## AsO₂, P at the O position (P_O) (site 1 of 3) in a sheet, substituted fraction x = 1/16
DFT-HSE06 results
remark: doubtful
electron affinity: 5.85 eV

## MnAl₂Ge, (001) film, about 8 Å thick, orientation given in the ordered crystal's axes, with gallium in place of the outermost aluminum
DFT-PBEsol results
net moment: 0.55 μB/atom

## β-MoSi₂ in P6₂22, Mg at the Si position (Mg_Si), substituted fraction x = 1/18
DFT-PBEsol results
substitution energy: 1.10 eV

## Zn₂SSe in Cm, Te at the S position (Te_S) (site 1 of 3), substituted fraction x = 1/9
r²SCAN+SOC results
remark: doubtful: it includes the strain energy of another functional's geometry
substitution energy: 1.06 eV

## V₃Mo₃Si₂ (101̄0) surface in R32, slab thickness = 5.8 Å
DFT-r2SCAN results
mean distance to the nearest neighbour: 2.427 Å
distance between the film's outermost nuclei: 4.496 Å
shortest distance between two atoms: 2.336 Å

## Hg₆SeTe₅ in Pm, neutral Te vacancy defect (Vac_Te) (site 1 of 5), simulation box of 24 atoms
DFT-HSE06 results
calculated widest gap near the Fermi level: 0.347 eV
calculated gap between filled and empty levels: 0.347 eV

## Ba₂VO₄ in P2₁/c
vdW-DF-cx results
largest spin moment on one atom: 0.820 μB

## BaLaCuS3 in P21/m, (010) surface, 6.1 Å film
HSE12s results
electron affinity: 2.67 eV

## TaCoAl₂ in P4/mmm, neutral antisite Al on the Co sublattice (Al_Co), simulation box of 32 atoms
LAK results
density of states within about 0.4 eV of the Fermi level: 0.337 states/eV per atom
spin polarisation near the Fermi level: 0.04 %
net spin moment of the cell: 4.55 μB
largest spin moment on one atom: 1.060 μB

## K₂MnCl₆ in Fm3̄m
DFT-PBEsol results
volume: 24.5 Å³/atom
experiment: volume 24.92 Å³/atom (diffraction)

## BaScAgS₂Se (1 1 0) surface in Cmcm, slab thickness = 11.5 Å
vdW-DF-C09 results
ionization energy: 4.37 eV

## Tl₃OAt in P6₃/mmc
DFT-r2SCAN results
volume: 30.7 Å³/atom